Calculated properties

When AgEuFS (P4/nmm, #129) is calculated with BEEF-vdW, the density of states within about 0.2 eV of the Fermi level is 3.006 states/eV per atom, the spin polarisation near the Fermi level is 98.59 % and the largest spin moment on one atom is 6.619 μB.

When CaFe3ZnAl (P2/m) is calculated with GGA-PBEsol, the density of states within about 0.2 eV of the Fermi level is 0.830 states/eV per atom, the spin polarisation near the Fermi level is -49.13 %, the shear modulus (Hill average) is 61.49 GPa, the Young's modulus (Hill average) is 152.7 GPa, the largest spin moment on one atom is 2.013 μB and the Poisson's ratio (Hill average) is 0.241.

When As$_2$CsV (Fd$\bar{3}$m, #227) is calculated with r²SCAN, the density of states within about 0.2 eV of the Fermi level is 0.509 states/eV per atom.

When AlO$_3$Ti (R$\bar{3}$, #148) (on the lattice of TiRuO3) is calculated with GGA-PBEsol, the density of states within about 0.2 eV of the Fermi level is 0.422 states/eV per atom, the spin polarisation near the Fermi level is 99.71 % and the largest spin moment on one atom is 0.716 μB.

When CoIn$_4$ (Pm$\bar{3}$m, #221) is calculated with GGA-PBEsol, the density of states within about 0.2 eV of the Fermi level is 0.451 states/eV per atom, the shear modulus (Hill average) is 23.43 GPa, the Young's modulus (Hill average) is 62.76 GPa, the elastic constant C11 is 152.6 GPa, the elastic constant C12 is 21.19 GPa and the elastic constant C44 is 9.72 GPa.

When AgRu$_2$ (P6$_3$/mmc, #194) is calculated with HSEsol, the density of states within about 0.2 eV of the Fermi level is 0.657 states/eV per atom.

We ran SCAN on CoSe$_2$V$_6$ (P$\bar{6}$2m, #189) (on the lattice of Ti6CoSe2) (remark: doubtful) and found that its density of states within about 0.2 eV of the Fermi level is 0.782 states/eV per atom, its spin polarisation near the Fermi level is -4.49 % and its largest spin moment on one atom is 1.840 μB.

We ran r²SCAN+D3(BJ) on AsCu$_4$ (I4/m, #87) and found that its density of states within about 0.2 eV of the Fermi level is 0.282 states/eV per atom.

We ran GGA-PBEsol on NiPt (R$\bar{3}$m, #166) and found that its density of states within about 0.2 eV of the Fermi level is 1.538 states/eV per atom, its mean Fermi velocity is 3.051 10⁵ m/s, its spin polarisation near the Fermi level is -59.10 % and its largest spin moment on one atom is 0.796 μB. When Ni0.5Pt0.5 (alloy, Fm-3m) is measured, the ordered moment is 0.28 μB (for Ni, magnetic diffuse neutron scattering).

We ran r²SCAN+SOC on PdF$_3$ (palladium(II) hexafluoropalladate(IV)) (R$\bar{3}$c, #167) and found that its density of states within about 0.2 eV of the Fermi level is 0.564 states/eV per atom.

We ran r²SCAN+SOC on antiperovskite La3InO (Pm-3m) (at 0.5 GPa) and found that its density of states within about 0.2 eV of the Fermi level is 0.583 states/eV per atom.

When VMnGa (I4mm) (+1.5% uniaxial strain along [001], other dimensions held) is calculated with DFT-LDA, the density of states within about 0.2 eV of the Fermi level is 1.029 states/eV per atom, the mean Fermi velocity is 2.119 10⁵ m/s, the energy relative to the unstrained cell is 2.140 meV/atom and the uniaxial stress, positive in tension is 4.321 GPa.